Simulation summary

formula  space group  system  method  remark  result  experimental value
β-SnS  Cmcm  +1.6% uniaxial strain along [010]  LDA  -  lowest photon energy hν with α ≥ 10 μm⁻¹ 1.307 eV; reflectivity at 589 nm 55.38 %; real part of the complex refractive index at 589 nm 5.316; extinction coefficient κ (λ = 589 nm) 2.786; real part of the complex refractive index at 193 nm 1.048; extinction coefficient κ (λ = 193 nm) 2.037  unstrained SnS (orthorhombic): refractive index = 3.6 (single crystal, infrared, extrapolated to zero wavelength, excluding lattice and free-carrier parts, infrared reflection)
rhombohedral KOsF6 (potassium hexafluoroosmate(V))  R-3, no. 148  -  PBEsol  -  lowest photon energy hν with α ≥ 10 μm⁻¹ 4.259 eV; reflectivity at 589 nm 6.475 %; real part of the complex refractive index at 589 nm 1.683; extinction coefficient κ (λ = 589 nm) 0.000; real part of the complex refractive index at 193 nm 1.430; extinction coefficient κ (λ = 193 nm) 0.006  -
rhombohedral Hf3ZrSe8  R-3m, no. 166  -  r2SCAN+D3(BJ)  -  lowest photon energy hν with α ≥ 10 μm⁻¹ 1.830 eV; reflectivity at 589 nm 45.42 %; real part of the complex refractive index at 589 nm 4.677; extinction coefficient κ (λ = 589 nm) 1.430; real part of the complex refractive index at 193 nm 2.127; extinction coefficient κ (λ = 193 nm) 1.751  -
rhombohedral Ba2BiTaO6  R-3, no. 148  pressurized to 4 GPa  HSE06  -  lowest photon energy hν with α ≥ 10 μm⁻¹ 4.251 eV; reflectivity at 589 nm 13.84 %; real part of the complex refractive index at 589 nm 2.185; extinction coefficient κ (λ = 589 nm) 0.000; real part of the complex refractive index at 193 nm 2.687; extinction coefficient κ (λ = 193 nm) 0.955  -
rhombohedral PbTiO3 (PTO)  R3m, no. 160  keeping the PbHfO3 lattice  HSE06  -  lowest photon energy hν with α ≥ 10 μm⁻¹ 4.196 eV; reflectivity at 589 nm 18.43 %; real part of the complex refractive index at 589 nm 2.505; extinction coefficient κ (λ = 589 nm) 0.000; real part of the complex refractive index at 193 nm 2.239; extinction coefficient κ (λ = 193 nm) 1.479  unstrained PbTiO3 (P4mm): refractive index = 2.668 (ceramic, at 633 nm)
trigonal InAl5P2As4  P3m1, no. 156  under biaxial strain of -1.5% in the (0001) plane, other dimensions fixed  HLE17  -  lowest photon energy hν with α ≥ 10 μm⁻¹ 2.981 eV; reflectivity at 589 nm 25.31 %; real part of the complex refractive index at 589 nm 3.022; extinction coefficient κ (λ = 589 nm) 0.099; real part of the complex refractive index at 193 nm 1.913; extinction coefficient κ (λ = 193 nm) 2.611  -
tetragonal BaCdO2  P4/nmm, no. 129  keeping the BaZnO2 lattice  r2SCAN  -  lowest photon energy hν with α ≥ 10 μm⁻¹ 3.817 eV; reflectivity at 589 nm 13.79 %; real part of the complex refractive index at 589 nm 2.182; extinction coefficient κ (λ = 589 nm) 0.000; real part of the complex refractive index at 193 nm 2.534; extinction coefficient κ (λ = 193 nm) 0.812  -
tetragonal Na2LiSbSe4  I-4, no. 82  keeping the Na2LiPSe4 lattice  DD-r2SCANH  -  lowest photon energy hν with α ≥ 10 μm⁻¹ 3.393 eV; reflectivity at 589 nm 17.90 %; real part of the complex refractive index at 589 nm 2.467; extinction coefficient κ (λ = 589 nm) 0.000; real part of the complex refractive index at 193 nm 2.473; extinction coefficient κ (λ = 193 nm) 1.923  -
rhombohedral BiSc3O6  R-3, no. 148  keeping the YSc3O6 lattice  PBEsol  -  lowest photon energy hν with α ≥ 10 μm⁻¹ 3.851 eV; reflectivity at 589 nm 17.78 %; real part of the complex refractive index at 589 nm 2.458; extinction coefficient κ (λ = 589 nm) 0.000; real part of the complex refractive index at 193 nm 2.275; extinction coefficient κ (λ = 193 nm) 1.608  -
Sr3WS6  C2/m  -  GW (G0W0 from HSE06)  -  lowest photon energy hν with α ≥ 10 μm⁻¹ 1.604 eV; reflectivity at 589 nm 43.77 %; real part of the complex refractive index at 589 nm 3.402; extinction coefficient κ (λ = 589 nm) 2.196; real part of the complex refractive index at 193 nm 2.307; extinction coefficient κ (λ = 193 nm) 1.309  -
Kr  Fm-3m  -  HISS  -  lowest photon energy hν with α ≥ 10 μm⁻¹ 9.778 eV; reflectivity at 589 nm 3.000 %; real part of the complex refractive index at 589 nm 1.419; extinction coefficient κ (λ = 589 nm) 0.000; real part of the complex refractive index at 193 nm 1.498; extinction coefficient κ (λ = 193 nm) 0.000  Kr (solid, Fm-3m): refractive index = 1.346 (at 546.1 nm, solid at the triple point)
orthorhombic Mg2Zn2SSe2Te  Amm2, no. 38  -  B1WC  -  lowest photon energy hν with α ≥ 10 μm⁻¹ 3.812 eV; reflectivity at 589 nm 17.80 %; real part of the complex refractive index at 589 nm 2.459; extinction coefficient κ (λ = 589 nm) 0.024; real part of the complex refractive index at 193 nm 2.568; extinction coefficient κ (λ = 193 nm) 1.960  -
trigonal MgCd3SeTe3  P3m1, no. 156  under biaxial strain of -1.2% in the (0001) plane  HSEsol  -  lowest photon energy hν with α ≥ 10 μm⁻¹ 2.955 eV; reflectivity at 589 nm 21.66 %; real part of the complex refractive index at 589 nm 2.735; extinction coefficient κ (λ = 589 nm) 0.117; real part of the complex refractive index at 193 nm 1.801; extinction coefficient κ (λ = 193 nm) 2.167  -
fcc argon  -  -  HLE16  -  lowest photon energy hν with α ≥ 10 μm⁻¹ 11.94 eV; reflectivity at 589 nm 1.357 %; real part of the complex refractive index at 589 nm 1.264; extinction coefficient κ (λ = 589 nm) 0.000; real part of the complex refractive index at 193 nm 1.298; extinction coefficient κ (λ = 193 nm) 0.000  refractive index = 1.291 (solid, at 589 nm, 20 K)
thortveitite-type magnesium pyroarsenate  -  [010] axis strained uniaxially by -1%  PBEsol  -  lowest photon energy hν with α ≥ 10 μm⁻¹ 4.497 eV; reflectivity at 589 nm 9.780 %; real part of the complex refractive index at 589 nm 1.910; extinction coefficient κ (λ = 589 nm) 0.000; real part of the complex refractive index at 193 nm 1.929; extinction coefficient κ (λ = 193 nm) 0.439  -
trigonal CaSn2S3  P-3m1, no. 164  pressurized to 1.5 GPa  r2SCANh+SOC  -  lowest photon energy hν with α ≥ 10 μm⁻¹ 2.250 eV; reflectivity at 589 nm 36.54 %; real part of the complex refractive index at 589 nm 4.034; extinction coefficient κ (λ = 589 nm) 0.297; real part of the complex refractive index at 193 nm 1.335; extinction coefficient κ (λ = 193 nm) 2.149  -
rhombohedral Ca3Sn2GeF18  R32, no. 155  -  r2SCAN  -  lowest photon energy hν with α ≥ 10 μm⁻¹ 7.332 eV; reflectivity at 589 nm 3.056 %; real part of the complex refractive index at 589 nm 1.424; extinction coefficient κ (λ = 589 nm) 0.000; real part of the complex refractive index at 193 nm 1.574; extinction coefficient κ (λ = 193 nm) 0.000  -
Si3GeC6  Cm  -2.4% uniaxial strain along [100]  HSE06  -  lowest photon energy hν with α ≥ 10 μm⁻¹ 4.284 eV; reflectivity at 589 nm 22.01 %; real part of the complex refractive index at 589 nm 2.767; extinction coefficient κ (λ = 589 nm) 0.003; real part of the complex refractive index at 193 nm 3.588; extinction coefficient κ (λ = 193 nm) 1.030  -
MgPb3S3Se  R3m  +4.5% biaxial strain in the (0001) plane, other dimensions held  revPBE0  -  lowest photon energy hν with α ≥ 10 μm⁻¹ 3.003 eV; reflectivity at 589 nm 30.38 %; real part of the complex refractive index at 589 nm 3.455; extinction coefficient κ (λ = 589 nm) 0.044; real part of the complex refractive index at 193 nm 1.055; extinction coefficient κ (λ = 193 nm) 1.988  -
BeMg2SeTe2  Imm2  -2.4% biaxial strain in the (010) plane  HSEsol  -  lowest photon energy hν with α ≥ 10 μm⁻¹ 4.251 eV; reflectivity at 589 nm 18.25 %; real part of the complex refractive index at 589 nm 2.491; extinction coefficient κ (λ = 589 nm) 0.001; real part of the complex refractive index at 193 nm 2.186; extinction coefficient κ (λ = 193 nm) 2.547  -
monoclinic PbSnMgTe3  C2, no. 5  -  M11  -  lowest photon energy hν with α ≥ 10 μm⁻¹ 5.452 eV; reflectivity at 589 nm 24.39 %; real part of the complex refractive index at 589 nm 2.951; extinction coefficient κ (λ = 589 nm) 0.000; real part of the complex refractive index at 193 nm 5.445; extinction coefficient κ (λ = 193 nm) 2.624  -
rhombohedral Ca2OsBiO6  R-3, no. 148  under biaxial strain of -3% in the (0001) plane  mBJ  -  lowest photon energy hν with α ≥ 10 μm⁻¹ 2.313 eV; reflectivity at 589 nm 21.36 %; real part of the complex refractive index at 589 nm 2.691; extinction coefficient κ (λ = 589 nm) 0.256; real part of the complex refractive index at 193 nm 2.065; extinction coefficient κ (λ = 193 nm) 1.081  -
4H-SnS2  P63mc  -1% uniaxial strain along [11-20]  r2SCAN  -  lowest photon energy hν with α ≥ 10 μm⁻¹ 3.148 eV; reflectivity at 589 nm 23.84 %; real part of the complex refractive index at 589 nm 2.908; extinction coefficient κ (λ = 589 nm) 0.011; real part of the complex refractive index at 193 nm 2.625; extinction coefficient κ (λ = 193 nm) 2.239  unstrained SnS2 (CdI2 type, P-3m1): refractive index = 2.72 (single crystal, at 2100 nm, in the basal plane, 300 K, reflectivity)
rhombohedral Al4Si3GeO14  R-3m, no. 166  keeping the Sc4Si3GeO14 lattice  HSE06  -  lowest photon energy hν with α ≥ 10 μm⁻¹ 5.841 eV; reflectivity at 589 nm 8.617 %; real part of the complex refractive index at 589 nm 1.831; extinction coefficient κ (λ = 589 nm) 0.000; real part of the complex refractive index at 193 nm 2.089; extinction coefficient κ (λ = 193 nm) 0.216  -
tetragonal MgHgGe2P4  I-4, no. 82  [001] axis strained uniaxially by +1.2%  r2SCAN  -  lowest photon energy hν with α ≥ 10 μm⁻¹ 2.108 eV; reflectivity at 589 nm 40.25 %; real part of the complex refractive index at 589 nm 4.422; extinction coefficient κ (λ = 589 nm) 0.456; real part of the complex refractive index at 193 nm 1.604; extinction coefficient κ (λ = 193 nm) 2.334  -
tetragonal Hf2ZrPbO8  P-42m, no. 111  -  AM05  -  lowest photon energy hν with α ≥ 10 μm⁻¹ 2.788 eV; reflectivity at 589 nm 20.73 %; real part of the complex refractive index at 589 nm 2.672; extinction coefficient κ (λ = 589 nm) 0.000; real part of the complex refractive index at 193 nm 2.408; extinction coefficient κ (λ = 193 nm) 0.987  -
LiNbO3-type ZnGeO3  R3c  -2.4% biaxial strain in the (11-20) plane, other dimensions held  r2SCAN  -  lowest photon energy hν with α ≥ 10 μm⁻¹ 4.750 eV; reflectivity at 589 nm 11.50 %; real part of the complex refractive index at 589 nm 2.026; extinction coefficient κ (λ = 589 nm) 0.000; real part of the complex refractive index at 193 nm 2.339; extinction coefficient κ (λ = 193 nm) 0.336  -
orthorhombic BeCu2GeS4  Ama2, no. 40  -  PBEsol  doubtful: it relaxed to a cell whose proportions differ from the given one's by over 8%  lowest photon energy hν with α ≥ 10 μm⁻¹ 1.434 eV; reflectivity at 589 nm 28.96 %; real part of the complex refractive index at 589 nm 3.201; extinction coefficient κ (λ = 589 nm) 0.613; real part of the complex refractive index at 193 nm 2.592; extinction coefficient κ (λ = 193 nm) 1.769  -
zinc-blende magnesium selenide  -  under biaxial strain of -1.5% in the (001) plane  mTASK  -  lowest photon energy hν with α ≥ 10 μm⁻¹ 6.709 eV; reflectivity at 589 nm 8.696 %; real part of the complex refractive index at 589 nm 1.836; extinction coefficient κ (λ = 589 nm) 0.000; real part of the complex refractive index at 193 nm 2.440; extinction coefficient κ (λ = 193 nm) 0.110  unstrained MgSe (phase not stated): refractive index = 2.42 (at 589 nm)
orthorhombic Ga2Se3 (gallium(III) selenide)  Pnma, no. 62  keeping the Sb2Se3 lattice  HSE06  -  lowest photon energy hν with α ≥ 10 μm⁻¹ 2.639 eV; reflectivity at 589 nm 25.39 %; real part of the complex refractive index at 589 nm 3.012; extinction coefficient κ (λ = 589 nm) 0.228  unstrained Ga2Se3 (F-43m): refractive index = 2.7 (Wemple-DiDomenico fit to the index from reflectance below the gap)
monoclinic CsO2I  C2/c, no. 15  -  MGGAC  -  lowest photon energy hν with α ≥ 10 μm⁻¹ 4.399 eV; reflectivity at 589 nm 11.59 %; real part of the complex refractive index at 589 nm 2.033; extinction coefficient κ (λ = 589 nm) 0.000; real part of the complex refractive index at 193 nm 1.517; extinction coefficient κ (λ = 193 nm) 0.768  -
CH6N3O4Re  P-1  at 6 GPa  r2SCAN+rVV10  -  lowest photon energy hν with α ≥ 10 μm⁻¹ 4.412 eV; reflectivity at 589 nm 12.39 %; real part of the complex refractive index at 589 nm 2.086; extinction coefficient κ (λ = 589 nm) 0.000; real part of the complex refractive index at 193 nm 2.077; extinction coefficient κ (λ = 193 nm) 0.600  -